{"compound": "δ-NaAsSe2", "method": "SCAN", "calculated band gap [eV]": 1.29, "observed": "NaAsSe2 (gamma, monoclinic Pc): band gap 1.87 eV (powder, 300 K, diffuse reflectance)"}
{"compound": "C54 titanium disilicide", "method": "DFT (PBE)", "elastic constant C33 [GPa]": 398, "elastic constant C44 [GPa]": 71.7, "elastic constant C66 [GPa]": 114}
{"compound": "monoclinic copper germanium sulfide", "method": "AM05", "longitudinal speed of sound [km/s]": 5.37, "transverse speed of sound [km/s]": 2.84, "Debye temperature [K]": 357, "observed": "longitudinal speed of sound 5.66 km/s (298 K, ultrasonic), Debye temperature 254 K (300 K)"}
{"compound": "KSb", "space_group": "P21/c, monoclinic", "method": "hybrid DFT (HSE06)", "formation energy [eV per atom]": -0.50, "observed": "formation enthalpy -83 kJ/mol (298 K, thermochemical tables)"}
{"compound": "barium zinc oxysulfide (BaZnOS)", "space_group": "Cmcm, orthorhombic", "system": "with r2SCAN cell and atomic positions", "method": "DD-RSH-CAM with spin-orbit coupling", "calculated band gap [eV]": 4.17, "observed": "band gap 3.9 eV (powder, diffuse reflectance)"}
{"compound": "bismuthinite (Bi2S3)", "space_group": "Pnma", "method": "r²SCANh, Reuss's bound, as under hydrostatic pressure", "bulk modulus [GPa]": 25, "observed": "bulk modulus 38.9 GPa (powder, pressure-volume equation of state)"}
{"compound": "Rh2Si", "space_group": "Pnma, orthorhombic", "method": "optB88-vdW", "formation energy [eV per atom]": -0.64}
{"compound": "chalcopyrite silver gallium sulfide", "method": "DFT (LDA)", "static dielectric constant": 10.2, "observed": "static permittivity 8.41 (average over crystal directions)"}